SiGe [R3m, rhombohedral] | HSE06 | calculated band gap: 1.0 eV; vs measured: Si0.5Ge0.5 (alloy, amorphous): optical gap = 1.45 eV (film, hydrogenated a-Si,Ge:H, about 50 at.% Ge, glow discharge, Tauc plot)
LaIr3Si2 (lanthanum iridium silicide) [P6/mmm, hexagonal] | revTPSS | volume: 17 Å³ per atom
HfZrO4 (hafnium zirconium oxide) [Pc, monoclinic], under biaxial strain of +1% in the (010) plane | PBEsol | lattice constant a: 5.078 Å | lattice constant b: 5.194 Å | lattice constant c: 5.098 Å | density: 8.244 g/cm³ | mean distance to the nearest neighbour: 2.069 Å | shortest distance from Hf to its first shell of neighbours: 2.036 Å
Sn5S9Se, sheet, under an in-plane biaxial strain of +2% | PBEsol | hole mass (harmonic mean over directions): 0.450 m_e | energy relative to the unstrained cell: 8.120 meV/atom | mean in-plane stress, positive in tension: 1.653 N/m
Sr2TiHfO6 (strontium titanium hafnium oxide) [P4mm, tetragonal] | MACE-MPA-0 (machine-learned potential) | shear modulus (Hill average): 81.39 GPa | Young's modulus (Hill average): 203.4 GPa | elastic constant C11: 285.4 GPa | elastic constant C12: 99.94 GPa | elastic constant C13: 76.34 GPa | elastic constant C33: 179.7 GPa
WIrO4 (tungsten iridium oxide) [Pmmm, orthorhombic] | PBE | lattice constant a: 3.024 Å | lattice constant b: 6.690 Å | lattice constant c: 6.725 Å | density: 10.74 g/cm³ | mean distance to the nearest neighbour: 1.986 Å | shortest distance from W to its first shell of neighbours: 1.949 Å
HfWO5 (hafnium tungsten oxide) [Pmn21, orthorhombic], under biaxial strain of +2% in the (100) plane, other dimensions fixed | r2SCAN | mean distance to the nearest neighbour: 1.902 Å | shortest distance from Hf to its first shell of neighbours: 2.000 Å | longest distance from Hf to its first shell of neighbours: 2.147 Å
InGaO3 (indium gallium oxide) [R3c, rhombohedral] | PET-OMat-S (machine-learned potential) | volume: 12 Å³ per atom; vs measured: InGaO3 (P63/mmc): volume = 11.42 Å³/atom (diffraction)
WMoO6 [P21], -1% biaxial strain in the (001) plane | PBE (remark: doubtful) | electron effective mass: 0.76 electron masses
AlGe2TaO6 [Fm-3m, cubic], at 4 GPa | PBE0@PBE | calculated band gap: 3.8 eV
Sc5AlN6 (scandium aluminum nitride) [C2/m, monoclinic], uniaxial strain ∥ [100]: +0.75% | r2SCAN | energy relative to the unstrained cell: 0.703 meV/atom | uniaxial stress, positive in tension: 3.088 GPa
AlGaNAs [Pmm2, orthorhombic] | WC (remark: doubtful: it includes the strain energy of another functional's geometry) | formation energy: -0.5 eV per atom
Ti2PdAg intermetallic [Pmm2, orthorhombic] | LDA (remark: doubtful: it includes the strain energy of another functional's geometry) | formation energy: -0.3 eV per atom
Pb2SbNbO6 [Pmm2, orthorhombic] | PBEsol | formation energy: -1.5 eV per atom
PdPtSe2S2, sheet, under an in-plane biaxial strain of +1.6% | PBE | mean distance to the nearest neighbour: 2.317 Å | height between the outermost atoms: 5.866 Å | shortest distance from S to its first shell of neighbours: 2.300 Å | longest distance from S to its first shell of neighbours: 2.369 Å
Ba2CuTe3 (barium copper telluride) [P-6, hexagonal], at 6 GPa | PBE | volume: 37 Å³ per atom
SnGeSSe [Pm], +2.25% shear strain between [010] and [100] | GW (G0W0@PBEsol) | calculated smallest direct gap: 1.256 eV
Al3PAs2 [Imm2, orthorhombic], uniaxial strain ∥ [010]: +2% | r2SCAN | calculated smallest direct gap: 1.876 eV
Mg2GaAl3O8 (magnesium gallium aluminum oxide) [Cm, monoclinic], uniaxial strain ∥ [010]: +1.5% | PBEsol+D3 | calculated smallest direct gap: 3.321 eV
WGeO4 [Cmmm] | AM05 | volume: 10 Å³ per atom
Ti2TaCo6Al3 intermetallic [Pmm2, orthorhombic], under biaxial strain of +1.5% in the (001) plane | PBEsol | lattice constant a: 3.403 Å | lattice constant b: 3.959 Å | lattice constant c: 11.17 Å | density: 7.850 g/cm³ | mean distance to the nearest neighbour: 2.466 Å | shortest distance from Ta to its first shell of neighbours: 2.518 Å
Pb2NiWO6 (lead nickel tungsten oxide) [I4/m, tetragonal] | r2SCAN | largest spin moment on one atom: 1.698 μB
TaVO5 (tantalum vanadium oxide) [I4mm, tetragonal], at 4 GPa | PBEsol | volume: 17 Å³ per atom; vs measured: TaVO5 (Pnma) at ambient pressure: volume = 16.19 Å³/atom (diffraction)
WMoSe2Te2 [P-6m2], +1.5% uniaxial strain along [1-100] | rVV10 | energy relative to the unstrained cell: 2.153 meV/atom | uniaxial stress, positive in tension: 1.905 GPa